Q: What does r2SCAN meta-GGA give for Ru3Cu3Al2 in No. 166?
A: The DOS within ~0.2 eV of EF is 0.666 states/eV per atom.

Task: estimate the r2SCAN0 result for Na2H4NiSe2O10 in No. 2 (-1% biaxial strain in the (100) plane).
Answer: largest on-site spin moment 1.794 μB

Q: What does PBE0@PBE give for rutile SnO2 (-3% uniaxial strain along [001])?
A: The calculated smallest direct gap is 3.688 eV.
In the lab, unstrained SnO2 (P42/mnm) shows a band gap of 3.6 eV (bulk).

Q: What does PET-OMAD-S (machine-learned potential) give for Cs2Ge2Cl5Br in No. 65?
A: The lowest optical phonon frequency at Γ (imaginary shown as negative) is -108.0 cm^-1.

Task: estimate the GGA-PBEsol result for YAgZnP2 in No. 156 (remark: doubtful: the gap is so narrow that the bands may be inverted).
Answer: average electron effective mass 0.36 m_0

Task: estimate the MS2 result for rock-salt ZrN in No. 225.
Answer: DOS within ~0.2 eV of EF 0.321 states/eV per atom and Fermi velocity averaged over the Fermi surface 10.49 10⁵ m/s

Q: What does DFT-LDA give for B2 TiRu (at 3 GPa) (remark: without LO-TO splitting)?
A: The highest-frequency Γ mode without LO–TO splitting is 240 cm^-1.

Task: estimate the HSE06@PBE result for ordered Ge0.5Si2.5N4 in No. 6 (-1% biaxial strain in the (001) plane).
Answer: calculated band gap Eg 5.7 eV

Q: What does MACE-MPA-0 (machine-learned potential) give for Bi2ZrWO8 in No. 5 (+2.4% biaxial strain in the (010) plane, other dimensions held)?
A: The strain energy per atom is 13.29 meV/atom and the average in-plane normal stress (+ tensile, − compressive) is 5.933 GPa.

Q: What does GGA-PBE give for h-ScN?
A: The shear modulus (VRH average) is 69.79 GPa, the Hill-averaged Young's modulus is 182.9 GPa and the polycrystalline Poisson's ratio ν (Hill average) is 0.310.

Q: What does GGA-PBEsol give for Sr2RhO4 in No. 139 (remark: doubtful: it includes the strain energy of another functional's geometry)?
A: The E_f is -2.0 eV/atom.

Task: estimate the RPBE result for La2FeAlO6 in No. 123 (at 1.5 GPa) (remark: doubtful).
Answer: largest on-site spin moment 2.474 μB

Task: estimate the r2SCAN meta-GGA result for GaAlB2N4 in No. 8 (-3% biaxial strain in the (100) plane).
Answer: V/N 8 Å3/atom

Task: estimate the Stillinger-Weber (force field) result for ordered Cd0.8Hg0.2Se in No. 156 (-1.2% biaxial strain in the (0001) plane).
Answer: V/N 27 Å3/atom

Q: What does GGA-PBE give for LaGdCuO4 in No. 107 (+1.5% biaxial strain in the (001) plane, other dimensions held) (remark: doubtful)?
A: The DOS within ~0.2 eV of EF is 0.131 states/eV per atom and the spin polarization near EF is 12.86 %.

Q: What does GFN1-xTB (tight binding) give for hcp Ti (+1.6% biaxial strain in the (0001) plane) (remark: without LO-TO splitting)?
A: The highest-frequency Γ mode without LO–TO splitting is 305 cm^-1.

Q: What does PET-OMat-S (machine-learned potential) give for CrB-type YbSi in Cmcm?
A: The lowest optical phonon frequency at Γ (imaginary shown as negative) is 101.5 cm^-1.

Task: estimate the PET-OMat-S (machine-learned potential) result for W3ReS6Se2 in No. 156 (remark: doubtful: it includes the strain energy of another functional's geometry).
Answer: E_f -0.6 eV/atom

Q: What does MACE-MPA-0+D3(BJ) (machine-learned potential) give for Cd4Zn2SeS5 in No. 156?
A: The lowest optical phonon frequency at Γ (imaginary shown as negative) is 16.99 cm^-1.

Task: estimate the r2SCAN meta-GGA result for rock-salt NbC in Fm-3m.
Answer: DOS within ~0.2 eV of EF 0.352 states/eV per atom and Fermi velocity averaged over the Fermi surface 8.482 10⁵ m/s

Q: What does GGA-PBE give for rhombohedral LaOF in R-3m?
A: The V/N is 16 Å3/atom.
As measured, LaOF (R-3m) has a volume of 15.96 Å³/atom (diffraction).

Q: What does AM05 give for GeS in No. 160 (+0.75% biaxial strain in the (0001) plane)?
A: The strain energy per atom is 0.466 meV/atom and the average in-plane normal stress (+ tensile, − compressive) is 0.921 GPa.

Task: estimate the GGA-PBEsol result for LiAuSb in No. 129.
Answer: V/N 22 Å3/atom

Q: What does PET-MAD-S 1.6 (machine-learned potential) give for Mg2HgSeTe2 in No. 119?
A: The V/N is 32 Å3/atom.

Task: estimate the GGA-PBEsol result for body-centered cubic Mo (at 12 GPa).
Answer: DOS within ~0.2 eV of EF 0.610 states/eV per atom, Fermi velocity averaged over the Fermi surface 8.354 10⁵ m/s and melting temperature Tm 3226 K
Experiment gives Mo (Im-3m) at ambient pressure a melting point of 2894 K (approximate).

Q: What does PBE+D3(BJ) give for PbZnSeTe in No. 160?
A: The E_f is -0.2 eV/atom.

Task: estimate the GGA-PBEsol result for Zr3HfO8 in P-4m2.
Answer: V/N 11 Å3/atom

Q: What does GGA-PBE give for RuPdZnPb in No. 99?
A: The DOS within ~0.2 eV of EF is 0.424 states/eV per atom and the Fermi velocity averaged over the Fermi surface is 4.842 10⁵ m/s.

Task: estimate the GGA-PBE result for zinc-blende GaP in F-43m.
Answer: average high-frequency dielectric constant 10.70, n_avg (long-wavelength limit, mean over directions) 3.271 and signed birefringence (nε − nω) 0.000
As measured, it has an electronic permittivity of 9.1 (cubic) and a refractive index of 3.3 (300 K).

Q: What does rev-vdW-DF2 give for PtMoS4 in No. 10?
A: The lattice constant a is 5.245 Å, the unit-cell parameter b is 3.405 Å, the unit-cell edge length c is 6.237 Å, the ρ_calc is 6.252 g/cm³, the mean NN distance is 2.415 Å and the conventional unit cell angle β is 91.15 °.

Task: estimate the GGA-PBEsol result for BaPd2P2 in No. 123 (at 1 GPa).
Answer: V/N 20 Å3/atom

Q: What does r2SCAN meta-GGA give for Pb4Mn4PAs3 in No. 25?
A: The DOS within ~0.4 eV of EF is 0.497 states/eV per atom and the largest on-site spin moment is 3.387 μB.